DFT results

| Formula | Symmetry | System | Method | Remark | Calculated smallest direct gap [eV] | observed |
|---|---|---|---|---|---|---|
| KSn2Cl5 | #140 | - | HSE06@PBE | - | 3.893 | - |
| YNbO4 | P2/c | -0.75% biaxial strain in the (010) plane | HSE06@PBE | - | 5.742 | unstrained YNbO4 (monoclinic fergusonite, C2/c): band gap = 4.55 eV (powder, UV-vis diffuse reflectance) |
| ordered Mg0.5Zn0.5O | #115 | +1.5% (001) biaxial strain, out-of-plane dimension fixed | GW (G₀W₀@PBE) | - | 3.444 | Mg0.5Zn0.5O (alloy, P63mc): band gap = 4.5 eV (film) |
| antiperovskite Sr3NBi | - | - | PBE+D3(BJ) | doubtful: the gap is so narrow that the bands may be crossed or inverted | 0.069 | band gap = 0.89 eV (powder, diffuse reflectance) |